Simulation summary

At the AM05 level, B1 chromium mononitride (remark: the mean of the levels into which its lower symmetry splits it) shows a zone-center transverse-optic mode frequency ωTO of 200 cm^-1.
At the DFT-PBE level, calcite-type ferric borate (remark: without LO-TO splitting) shows a highest-frequency Γ mode without LO–TO splitting of 1163 cm^-1.
Experiment gives InSb (F-43m) a volume of 33.98 Å³/atom (diffraction). At the r2SCANh level, indium(III) antimonide-I shows a V/N of 35 Å³ per atom.
When Os (P63/mmc) is measured, the C33 is 819.9 GPa (single crystal, 300 K), the C44 is 259.2 GPa (single crystal, 300 K) and the C66 is 268 GPa (single crystal). At the DFT-PBE level, Os (P63/mmc) shows a C33 of 823 GPa, a C44 of 256 GPa and a C66 of 256 GPa.
Experiment gives As (R-3m) a bulk modulus of 59 GPa. At the DFT (r2SCAN) level, gray As (R-3m) (remark: it relaxed far from the starting structure) shows a bulk modulus K of 20 GPa.
In experiments on CrB2 (P6/mmm), the ordered moment is 0.5 μB (hexagonal C32 (AlB2-type), single crystal, for Cr, neutron scattering). According to hybrid DFT (HSE06), AlB2-type chromium diboride has a spin moment per Cr atom of 2.35 μ_B.
According to rev-vdW-DF2, BeAl6O10 (P21/c) has a V/N of 9 Å³ per atom.
At the HSE06, corrected for spin-orbit coupling level, Bi4O3(BO3)2 (P21/c) shows an E_form of -1.5 eV/atom.
According to DFT (r2SCAN), cubic trivanadium silicide has a net magnetic moment μ of 0.2 μB per atom.
At the DFT (r2SCAN) level, CsTi3Bi5 (P6/mmm, No. 191) shows a V/N of 32 Å³ per atom.
In the lab, TiRh3 (Pm-3m) shows a = 3.823 Å (AuCu3 type, alloys with 73 to 80 at.% Rh). At the DFT-PBEsol level, TiRh3 (Pm-3m, No. 221) shows a unit-cell edge length a of 3.800 Å.
Experiment gives MnS2 (Pa-3) a volume of 18.76 Å³/atom (diffraction). At the RPBE level, hauerite (manganese disulfide) shows a V/N of 19 Å³ per atom.